- Ba2TiPbO6 (space group P4/mmm): DFT-r2SCAN (remark: doubtful: the gap is so narrow that the bands may be crossed or inverted) calculated lowest direct bandgap 0.330 eV
- delafossite LaCuO2: DFT-HSE06 calculated lowest direct bandgap 4.066 eV
- zirconium silicate (space group Imm2), fixed GeSiO4 cell: HSE06@PBE calculated lowest direct bandgap 6.084 eV
- MoSSe (space group P-3m1), +4.5% strain along [0001], no Poisson relaxation: GW (G₀W₀@LDA) (remark: doubtful) calculated lowest direct bandgap 1.053 eV
- PbZrO2Se (space group P4/mmm): DFT-r2SCAN calculated lowest direct bandgap 1.481 eV
- MoSn2 (space group P6222): HSE06@PBE (remark: doubtful: the step to a band edge, which was taken from another method's bands, may not hold here) calculated lowest direct bandgap 0.699 eV
- ZrPtS2Se2, sheet, +1.6% biaxial strain in its plane: GFN1-xTB (tight binding) calculated lowest direct bandgap 0.733 eV
- Na3NbSe4 (space group I-43m): HSE06@PBE calculated lowest direct bandgap 2.268 eV
- cadmium chloride (space group Fm-3m): PBE+D3 calculated lowest direct bandgap 2.446 eV [experiment: CdCl2 (R-3m): band gap 6.4 eV (single crystal, near-normal-incidence reflectance)]
- gallium selenide, 2D slab, biaxial strain ε∥ = +2.4%: HSE06@PBE calculated lowest direct bandgap 2.487 eV
- Y2GeSiO7 (space group Cm), uniaxial [001] strain of -1%: HSE06@PBE calculated lowest direct bandgap 6.158 eV
- andalusite (Al2SiO5): vdW-DF2 calculated lowest direct bandgap 4.967 eV [experiment: band gap 9.2 eV (andalusite, 300 K, normal-incidence specular reflectance)]
- orthorhombic tridymite (silica) (space group C222_1), uniaxial [100] strain of +1.5%: DFT-PBE calculated lowest direct bandgap 5.466 eV [experiment: unstrained SiO2 (P42/mnm): optical gap 8.75 eV (single crystal, 290 K, optical absorption threshold)]
- InGa3P4 (space group R3m), (0001) in-plane biaxial strain of -1.5%: DFT-HSE06 calculated lowest direct bandgap 2.085 eV
- SiGe5N8 (space group Pm), uniaxial [001] strain of +1.5%: DFT-PBEsol calculated lowest direct bandgap 2.420 eV
- Ga4Se3S (space group R3m), (0001) in-plane biaxial strain of +1.6%: BLYP+D3(BJ) calculated lowest direct bandgap 0.289 eV
- antifluorite potassium hexachloroplatinate(IV) (space group Fm-3m): GW (G₀W₀@PBE) calculated lowest direct bandgap 4.010 eV
- LiSbTe2 (space group P-3m1), -2% uniaxial strain along [0001]: PBE+D3(BJ) calculated lowest direct bandgap 0.683 eV
- La3YO6 (space group Cm), (001) in-plane biaxial strain of +2%: DFT-PBEsol calculated lowest direct bandgap 3.892 eV
- TiSiO4 (space group I-4): GW (G₀W₀@PBE) calculated lowest direct bandgap 7.158 eV
- InLiZnS2 (space group I-4m2): DFT-PBE calculated lowest direct bandgap 1.455 eV
- Ga2AlPAs2 (space group I-4m2), (100) in-plane biaxial strain of -1.2%: DFT-PBEsol calculated lowest direct bandgap 1.251 eV
- SiC3 (space group Imm2): DFT-PBE calculated lowest direct bandgap 1.156 eV
- LaScAl2O6 (space group P4/mmm): DFT-PBEsol calculated lowest direct bandgap 2.469 eV